Within r2SCAN+SOC, In₆PSb₅ [P3m1] (remark: doubtful: so small a gap may close between the k-points) is found to have a theoretical bandgap energy of 0.03 eV.
Ni₃Cu [P4/mmm] was studied in SevenNet-l3i5 (machine-learned potential), where its formation energy per atom equals 0.01 eV per atom.
TiMo₂ [Fd-3m] was studied in PBEsol+DMFT, where its largest long-lived d-shell local moment in the paramagnetic state equals 0.067 Bohr magnetons, its maximum short-time (τ = 0) d-shell moment equals 1.760 Bohr magnetons and its QP mass enhancement equals 1.131.
Within PET-MAD-S 1.6+D3(BJ) (machine-learned potential), NaHgPS4 [I-4] is found to have a formation energy per atom of -0.61 eV per atom.
ScSbSe [P4/nmm] (uniaxially strained by +4.5% along [001], zero transverse strain) was studied in r2SCAN+SOC, where its N(E) within ~0.2 eV of EF equals 0.430 states/eV per atom, its E_strained − E_unstrained equals 14.48 meV/atom and its longitudinal stress in uniaxial tension (+) or compression (−) equals 3.952 GPa.
Within r2SCAN+D3(BJ), trigonal Se [P3121] (-1.5% biaxial strain in the (10-10) plane) is found to have a V/N of 27.0 Å³/atom. When unstrained Se (P3221) is measured, the volume is 27.10 Å³/atom (diffraction).
CdZnSeTe [P3m1] was studied in B3LYP, where its theoretical smallest direct gap equals 1.239 eV.
Within optB88-vdW, hexagonal-diamond germanium (+2.4% (11-20) biaxial strain, out-of-plane dimension fixed) is found to have a lowest q = 0 optical phonon frequency ν_opt (minus sign if imaginary) of 52.47 1/cm.
Within GGA-PBEsol, CaIrSn [P4/nmm] (+1.5% biaxial strain in the (001) plane) (remark: without LO-TO splitting) is found to have a highest optical phonon frequency at Γ of 207 1/cm.
Sr2CdO3 [Immm] (on the lattice of Ca2CdO3) was studied in HSE06 hybrid DFT, where its theoretical bandgap energy equals 3.94 eV.
PdCo8 [I4/mmm] was studied in r2SCAN+rVV10, where its N(E) within ~0.2 eV of EF equals 0.727 states/eV per atom, its DOS spin polarization near EF equals -64.56 % and its maximum spin magnetic moment on a single atom equals 1.969 Bohr magnetons.
ScGaAl₂N₄ [P2/m] was studied in r2SCAN meta-GGA, where its volumetric mass density equals 4.986 g/cc, its mean nearest-neighbour (NN) spacing equals 2.065 Å, its lattice parameter a equals 5.124 Å, its b equals 2.989 Å, its unit cell dimension c equals 5.173 Å and its lattice parameter β (conventional cell) equals 109.2 deg.
Within rev-vdW-DF2, ZnZr₃ [Pmm2] is found to have an avg. Fermi velocity vF of 2.270 10⁵ m/s.
Li₂In₂TeSe₃ [C2] was studied in B1WC, where its theoretical bandgap energy equals 2.33 eV.
ZrAsSe [Immm] was studied in GGA-PBEsol, where its lowest q = 0 optical phonon frequency ν_opt (minus sign if imaginary) equals 105.1 1/cm.
Ta₂NbCN₂ [Pm] was studied in GGA-PBEsol, where its N(E) within ~0.4 eV of EF equals 0.254 states/eV per atom.
Ta₆AgAu₃ [Amm2] was studied in EAM (force field) (remark: doubtful: it relaxed to a cell whose proportions differ from the given one's by over 8%), where its compression modulus equals 153 GPa.
Within PBEsol+U, BaSrMnWO₆ [F-43m] (remark: doubtful: it includes the strain energy of another functional's geometry) is found to have a ΔH_mix relative to Ba₂MnWO₆ (Fm-3m) and Sr₂MnWO₆ (Fm-3m) of 4.747 meV/atom.
VPt [Pm-3m] was studied in r2SCAN meta-GGA, where its volumetric mass density equals 13.52 g/cc, its mean nearest-neighbour (NN) spacing equals 2.697 Å, its lattice parameter a equals 3.115 Å and its minimum distance from Pt to any other atom equals 2.697 Å.
Within WC, MoRuNiAl [F-43m] is found to have a N(E) within ~0.2 eV of EF of 1.257 states/eV per atom, an avg. Fermi velocity vF of 2.055 10⁵ m/s, a DOS spin polarization near EF of -24.61 % and a maximum spin magnetic moment on a single atom of 0.383 Bohr magnetons.
CoBi [P63/mmc] (on the lattice of CoSb) was studied in GGA-PBEsol (remark: without LO-TO splitting), where its highest optical phonon frequency at Γ equals 290 1/cm.
Ba₂C₂Te [C2/m] was studied in MS-PBEl, where its V/N equals 32.2 Å³/atom.
BaPd₂Al₃ [P6/mmm] was studied in GGA-PBEsol, where its formation energy per atom equals -0.61 eV per atom.
Within r2SCAN meta-GGA, AlB2-type chromium diboride [P6/mmm] ((11-20) plane strained biaxially by +2.25%) is found to have a lattice parameter a of 3.026 Å, a unit cell dimension c of 3.125 Å, a volumetric mass density of 5.011 g/cc, a mean nearest-neighbour (NN) spacing of 1.924 Å, a shortest Cr nearest-neighbour distance of 2.323 Å and a longest center-to-vertex distance in the Cr coordination polyhedron of 2.356 Å. In experiments on unstrained CrB2 (P6/mmm), the density is 5.2 g/cm³ (theoretical density). In experiments on unstrained CrB2 (hexagonal, P6/mmm), a = 2.969 Å.
Ti₂NiB₂ [Cmmm] was studied in HSE06 hybrid DFT, where its formation energy per atom equals -0.82 eV per atom.
ordered Ge₀.₅Si₀.₅C [P-6m2] (P = 6 GPa) was studied in r2SCAN+D3(BJ), where its dilatation ΔV/V equals -12.71 %.
Within r2SCAN+D3(BJ), SiAsH [R3m] (keeping the SiPH lattice) is found to have a mean nearest-neighbour (NN) spacing of 1.756 Å and an avg. NN distance at the As site (3 neighbors) of 2.307 Å.
Within r2SCAN meta-GGA, zincblende boron phosphide [F-43m] (-2.4% uniaxial deformation along [001]) is found to have a lowest q = 0 optical phonon frequency ν_opt (minus sign if imaginary) of 831.1 1/cm, a mean phonon thermal conductivity κph at a temperature of 300 K of 508.5 W/m·K, a lattice thermal conductivity perpendicular to the c axis at room temperature of 511.0 W/m·K, a κL along the c axis at room temperature of 503.6 W/m·K and a mean κ_lat of the monoisotopic crystal at room temperature of 568.0 W/m·K. Experiment gives unstrained BP (F-43m) a thermal conductivity of 350 W/(m K) (300 K). Experiment gives unstrained BP (cubic, F-43m) a thermal conductivity of 500 W/(m K) (298 K).
Within GGA-PBEsol, Co₃NiMn₄ [Im-3m] is found to have a formation energy per atom of 0.04 eV per atom.
Mo₄Pt₃Ir [Cmm2] was studied in vdW-DF-cx (remark: doubtful: it includes the strain energy of another functional's geometry), where its formation energy per atom equals -0.36 eV per atom.
WZrS₂Se₂ [P3m1] was studied in HSE12s, where its N(E) within ~0.2 eV of EF equals 0.203 states/eV per atom.
Zr6PtSb2 [P-62m] (+1.2% biaxial strain in the (11-20) plane) was studied in MS-B86bl, where its V/N equals 22.2 Å³/atom.